[r²SCAN+rVV10] K5CuO2S in P4/mmm: electron band mass = 1.30 m₀
[DFT-r2SCAN] Rb3Li2GaMo4O16 in I-42d: atomic volume = 16.0 Å³/atom; vs measured: volume 16.09 Å³/atom (296 K, diffraction)
[DFT-r2SCAN] ZrAg2Au in I-4m2: atomic volume = 18.3 Å³/atom
[r²SCAN+rVV10] Ta2PtS6 in C2/m: stiffness matrix element C46 = -3.7 GPa
[DFT-r2SCAN] La5Ru3Ga2 in I213 (remark: metallic, and in good metals electrons carry most of the heat): Wiedemann–Franz electronic thermal conductivity at 300 K = 3.1 W m-1 K-1, B/G ratio = 3.24, longitudinal sound velocity v_L = 3.69 km/s, transverse acoustic velocity = 1.73 km/s, Debye sound velocity v_D = 1.95 km/s, T_D = 200 K, theoretical minimum κ_L = 0.47 W m-1 K-1
[DFT-r2SCAN] CaAuGa in Imm2: CIELAB lightness = 81, CIE 1976 a* coordinate = -2, b* coordinate in CIELAB colour space = 2, CIELAB chroma = 2
[r²SCAN+rVV10] monoclinic CsSnCl3 in P21/c: modulus of elasticity in shear = 5.4 GPa, Young's modulus = 14.2 GPa, negative ratio of transverse to axial strain = 0.31, volumetric mass density = 3.59 g/cm³, bulk modulus B = 12.3 GPa, universal elastic anisotropy (A_U) = 0.63; vs measured: density 3.46 g/cm³ (monoclinic, single crystal, X-ray density)
[r²SCAN+rVV10] Y4C2Te in R-3m: free-carrier plasma energy without interband screening = 2.07 eV, lowest unscreened intraband plasma energy over electric-field directions = 0.94 eV, position of the lowest plasmon resonance = 15.47 eV, solar absorptance of an opaque sample = 66 %, luminous transmittance T_lum for a 10 nm thin film = 44 %, spectral extent of optical hyperbolicity = 0.00 eV
[DFT-r2SCAN] Rh7B3 in P63mc: D(E_F) = 0.96 per eV per atom
[r²SCAN+rVV10] KY2AuTe4 in Cmcm: atomic volume = 31.6 Å³/atom
[r²SCAN+rVV10] Cs2MgNp2Se6 in C2/m: nearest-neighbour Mg–Se distance = 2.81 Å, nearest-neighbour Np–Se distance = 2.83 Å, nearest-neighbour Cs–Se distance = 3.58 Å
[DFT-r2SCAN] Hf2NbNi in P4/mmm: computed band gap with SOC = 0.00 eV
[r²SCAN+U shifted to the HSE06 gap] NaNiIrF6 in P-31c: long-wavelength refractive index = 1.56, ε_∞ = 2.44, real refractive index (589 nm) = 1.58, Δn(λ → ∞) = 0.051, birefringence value (Δn) at λ = 589 nm = 0.055, V-number = 61
[r²SCAN+rVV10] K7O2IBr2 in I4/mmm: K 3p orbital occupancy per atom = 6.0, band center ε_3p − E_VBM of occupied K states = -14.13 eV, O 2p orbital occupancy per atom = 5.4, band center ε_2p − E_VBM of occupied O states = -0.50 eV, I 5p orbital occupancy per atom = 5.6, band center ε_5p − E_VBM of occupied I states = -3.83 eV
[DFT-r2SCAN] AmTaN3 in Pnma: computed band gap of the insulating spin channel = 1.39 eV
[DFT-r2SCAN] Sc3NiPt2 in P4/mmm: Im ε_inter at ħω = 3 eV = 5.6, Im ε_inter at ħω = 5 eV = 15